Simulation summary

crystal, symmetry, observed, functional, bulk modulus [GPa]
CdSSeZn, #160, -, r2SCAN, 60
InSe2Tl, #166, -, r2SCAN, 46
BW, #62, "BW (I41/amd): bulk modulus 381 GPa (powder, radial X-ray diffraction in a diamond anvil cell to 36 GPa)", r2SCAN, 356
Zn3Al2Ge3P8, I-43m, -, r²SCAN+rVV10, 84
AsBGe14Ni16, #6, -, r2SCAN, 146
BeCu7Lu6Pt14, #2, -, r2SCAN, 175
Nb3Rh11Cu4, Cmmm, -, r2SCAN, 238
NiPt3Ru3, #62, -, r2SCAN, 273
CuGe3SbTe, P3m1, -, r²SCAN+rVV10, 62
Hf5Si3, #62, -, r2SCAN, 144
Au7Cu, #139, -, r2SCAN, 154
RuRhIr2Pt2, P2/m, -, r2SCAN, 313
O31V13, #174, -, r²SCAN+D4, 47
AgAsMoO6, #33, -, r²SCAN+rVV10, 55
BaC6O6Zr9, #12, -, r2SCAN, 129
Nb2S4Sb3, #11, -, r²SCAN+D4, 51
MoO3Tl, #221, -, r²SCAN+rVV10, 213
Ca3Ge5La2, #63, -, r2SCAN, 57
rock-salt BaO, #225, bulk modulus 72 GPa (adiabatic), r2SCAN, 76
OTa, #12, -, r2SCAN, 238
Au3Lu4NiPb4, #215, -, r2SCAN, 86
PbCdAl2Hf9N6, P3m1, -, PBEsol, 160
Fe3Gd4O12, #2, -, r2SCAN, 115
As16In14LiMgMn, #5, -, r2SCAN, 56
AsLa2Pt2Si, #44, -, r2SCAN, 111
RuRh5Pd4Al8Ge2, I-4m2, -, r2SCAN, 152
GeRu9Sb8Zn6, #225, -, r²SCAN+rVV10, 156
AlLaO4Sr, #137, -, r2SCAN, 157
Ce3O16P4, #2, -, r²SCAN+U, 86
CuNbORbTe3Tl, #14, -, r2SCAN, 12
K4LiMg2GaAs4, I-42m, -, r²SCAN+rVV10, 30
CaS4Sc4Si4SrY2, #11, -, r2SCAN, 86